{"formula": "CuAl2-type Ta2Ni", "sg": "I4/mcm", "xc": "BLYP", "atomic volume [Å³ per atom]": 16, "experimental value": "volume 15.55 Å³/atom (diffraction)"}